DFT results

Task: estimate the PBE result for TiMoHf2 (Fm-3m).
Answer: atomic volume 19 Å³/atom

Q: What does PBEsol give for NbTiCN (Cm)?
A: The atomic volume is 10 Å³/atom.

Measurements on unstrained AlAs (F-43m) find a volume of 22.67 Å³/atom (diffraction).
Q: What does PBEsol+D3 give for AlAs ((001) in-plane biaxial strain of +2.25%)?
A: The atomic volume is 23 Å³/atom.

Q: What does GFN1-xTB (tight binding) give for B8N6PAs (Pmm2) (under 3 GPa pressure)?
A: The atomic volume is 9 Å³/atom.

Task: estimate the MACE-MPA-0 (machine-learned potential) result for PtNi3Si4 (Pm) ((001) in-plane biaxial strain of +1%).
Answer: atomic volume 13 Å³/atom

Experimentally, unstrained BaBiO3 (C2/m) has a volume of 16.51 Å³/atom (diffraction).
Q: What does PET-OMAD-S (machine-learned potential) give for monoclinic BaBiO3 (C2/m) ((100) in-plane biaxial strain of +2%)?
A: The atomic volume is 17 Å³/atom.

Q: What does PBEsol give for InGa2AlSb4 (Pmm2) (under 4 GPa pressure)?
A: The atomic volume is 28 Å³/atom.

Task: estimate the PBE result for BaSc2ZrS4 (C2/m).
Answer: atomic volume 22 Å³/atom

Q: What does SevenNet-0 (machine-learned potential) give for RuAl2 (I4/mmm) (uniaxially strained by +1% along [100])?
A: The atomic volume is 14 Å³/atom.

Q: What does PBEsol give for Zr3Bi (P6_3/mmc)?
A: The atomic volume is 22 Å³/atom.

In experiments on CaZnF4 (I41/a), the volume is 13.00 Å³/atom (diffraction).
Q: What does PBE+D3(BJ) give for CaZnF4 (Cmmm)?
A: The atomic volume is 14 Å³/atom.

Task: estimate the SevenNet-0 (machine-learned potential) result for ScFe3Mn3Sn6 (P6mm) ((0001) in-plane biaxial strain of -0.75%).
Answer: atomic volume 17 Å³/atom

Q: What does PBEsol give for GaBPAs (R3m)?
A: The atomic volume is 17 Å³/atom.

Q: What does PBE give for Ba2TiSnO6 (Pmm2) (under 12 GPa pressure)?
A: The atomic volume is 13 Å³/atom.

Task: estimate the r2SCAN result for MgZn3O4 (Cm).
Answer: atomic volume 12 Å³/atom

Q: What does PBE give for rock-salt CrC?
A: The atomic volume is 8 Å³/atom.